Simulation summary

PbBi2Se4, isolated sheet, +2% in-plane uniaxial strain perpendicular to the shortest lattice vector by r²SCAN → mean electron effective mass 0.13 m_e
rhombohedral AgTaO3 (R-3c), ε_[0001] = -0.75%, uniaxial by PET-MAD-S 1.6 (machine-learned potential) → volume 12.0 Å³/atom; vs observed: unstrained AgTaO3 (R3c): volume = 12.10 Å³/atom (diffraction)